When the (11-20) surface of YScPd2Ga2 in P-3m1 (8.8 Å film) is calculated with PBEsol, the work function φ is 4.15 eV. When Zr2TiVN4 in R3m is calculated with PET-OMAD-S (machine-learned potential), the E_form is -1.72 eV/atom. When the (100) surface of Ga4P3Sb in I-42m (11.2 Å film) is calculated with optPBE-vdW, the E_vac − E_CBM is 4.64 eV. We ran PBEsol on the (10-10) surface of CsNa2Bi in P-3m1 (9.7 Å film) and found that its work function φ is 1.93 eV. When Sc8Te5S3Se2 in P1 is calculated with PBEsol, the density of states N(E) averaged over approximately EF ± 0.4 eV is 0.440 states/eV per atom and the ΔH_mix relative to Sc₄Te₄Se (C2/m) and Sc₄S₄Se (C2/m) is 43.36 meV atom⁻¹. We ran WC on Mo₂RhTi₂ in I4/mmm, tetragonal and found that its density of states N(E) averaged over approximately EF ± 0.4 eV is 0.548 states/eV per atom. When a neutral strontium interstitial in AsGeRu₂Sr in I4mm, tetragonal (25-atom cell) is calculated with TM, the density of states N(E) averaged over approximately EF ± 0.4 eV is 0.410 states/eV per atom. When a neutral missing oxygen atom (next to 1 Mn, 1 Sb and 1 Sn) in MnO₈SbSn₂ in Cmmm, orthorhombic (24-atom cell, from the pure elements) is calculated with r²SCAN, the energy of formation is 3.52 eV. We ran r2SCAN+D3(BJ)-ATM on Hf₃S₂Se₆V in Cm, monoclinic and found that its net magnetization is 0.09 Bohr magnetons per atom. When a neutral Co vacancy (site 5 of 6) in Co6NiGe4 in P3m1 (33-atom cell) is calculated with PBEsol+DMFT, the largest lasting magnetic moment of any d shell in the paramagnetic regime is 0.562 μ_B and the largest instantaneous d-shell moment m_inst is 1.508 μ_B. When AgSTeY in Cmm2, orthorhombic is calculated with BEEF-vdW, the E_form is -1.15 eV/atom. We ran HSE06 on a (110)-oriented surface of RuSn in Pm3̄m, cubic (9.0 Å film) (remark: doubtful: the k-mesh, or the interpolation on it, may be too coarse) and found that its work function φ is 4.64 eV. We ran HSE06 on iridium incorporated on the zinc sublattice in kesterite-type Cu₂GeS₄Zn (1 in 4) and found that its calculated E_gap (HOMO-LUMO) is 0.000 eV, its net magnetic moment of the simulation cell (spin only) is 1 μ_B and its largest single-site spin moment (m_max) is 0.616 μ_B. We ran r²SCAN on Br substituting for S in a sheet of TaS2 (1 in 24) and found that its density of states N(E) averaged over approximately EF ± 0.4 eV is 0.318 states/eV per atom. We ran PBEsol on Au substituting for Cu in Co4Cu in P-6m2 (16.7% Au) and found that its density of states N(E) averaged over approximately EF ± 0.4 eV is 0.953 states/eV per atom, its degree of spin polarisation around EF is -48.55 %, its net magnetic moment of the simulation cell (spin only) is 37.27 μ_B and its largest single-site spin moment (m_max) is 1.629 μ_B. When S substituting for O (site 1 of 2) in YGe2TaO8 in I-4m2 (3.12% S) is calculated with PBEsol, the lattice constant a is 6.809 Å, the length of lattice vector c is 6.239 Å, the average nearest-neighbor distance at the doped site is 2.104 Å and the per-atom volume change ΔV/V0 is 1.785 %. We ran r²SCAN on a neutral calcium-on-barium antisite defect in Ba₄CaF₁₀ in I4/m, tetragonal (30-atom cell, from the pure elements) and found that its energy of formation is 0.30 eV. We ran r²SCAN on a neutral missing oxygen atom (site 4 of 8) in LiNb₃O₈ in P1, triclinic (36-atom cell) and found that its calculated widest band gap in the vicinity of the Fermi level is 2.884 eV and its calculated E_gap (HOMO-LUMO) is 0.096 eV. In the lab, undoped LiNb3O8 (P21/c) shows a band gap of 3.71 eV (powder, diffuse reflectance). We ran SevenNet-0+D3(BJ) (machine-learned potential) on a (112̄0)-oriented surface of N₄Ta₃V in P6̄m2, hexagonal (4.3 Å film) and found that its surface energy σ is 2.77 J/m2. When CrI3 in R-3 is calculated with rVV10, the net magnetization is 0.75 Bohr magnetons per atom. Experiment gives it a saturation moment per atom of 0.775 μB (BiI3 type). When a (110)-oriented surface of Al₃CuPd₄ in P4/mmm, tetragonal (4.3 Å film) is calculated with r2SCAN+SOC, the density of states N(E) averaged over approximately EF ± 0.2 eV is 0.414 states/eV per atom. When a neutral missing gold atom in Au₄Ba₃Pd₄ in I4̄2m, tetragonal (33-atom cell) is calculated with r²SCAN, the density of states N(E) averaged over approximately EF ± 0.4 eV is 0.223 states/eV per atom. We ran PBEsol on As₁₂Be₃Ge₅SiZn₃ in C2, monoclinic and found that its V/N is 20.9 Å^3/atom. When fluorine incorporated on the oxygen sublattice (site 3 of 8) in NbO₈Ti₃ in Cm, monoclinic (1 in 24) is calculated with HSE12s, the density of states N(E) averaged over approximately EF ± 0.4 eV is 0.297 states/eV per atom. We ran DD-PBE0 on arsenic incorporated on the tellurium sublattice (5-fold site) in Na₂PtTe₂ in Cmc2₁, orthorhombic (1 in 12) (remark: doubtful) and found that its calculated widest band gap in the vicinity of the Fermi level is 0.561 eV. When Au substituting for Ti in corundum-type Ti2O3 in R-3c (3.57% Au) is calculated with PBEsol (remark: doubtful: the average over energy may be far from the value at the Fermi level itself, and can even change the other way), the density of states N(E) averaged over approximately EF ± 0.4 eV is 0.516 states/eV per atom. When Cd₄FeOSe₄ in I4̄, tetragonal is calculated with SevenNet-l3i5 (machine-learned potential), the V/N is 25.3 Å^3/atom. When a neutral hydrogen interstitial defect in Hf₄Se₁₀Ta in C2/m, monoclinic (30-atom cell, from the pure elements) is calculated with vdW-DF (remark: doubtful: it includes the strain energy of another functional's geometry), the energy of formation is 0.84 eV. We ran BLYP on HfPZnZr₂ in Cmc2₁, orthorhombic (remark: doubtful: it includes the strain energy of another functional's geometry) and found that its E_form is -0.55 eV/atom. When a neutral O interstitial in Si3C in Cmcm (32-atom cell) is calculated with PBEsol, the density of states N(E) averaged over approximately EF ± 0.4 eV is 0.178 states/eV per atom. When a freestanding sheet of CaCdI₄ in C2/m, monoclinic (1 layer) is calculated with rVV10, the E_vac − E_CBM is 4.37 eV. When a neutral missing iron atom in Co₃Fe₂ in I4/mmm, tetragonal (25-atom cell) is calculated with PBEsol+DMFT, the largest lasting magnetic moment of any d shell in the paramagnetic regime is 2.322 μ_B and the largest instantaneous d-shell moment m_inst is 2.628 μ_B.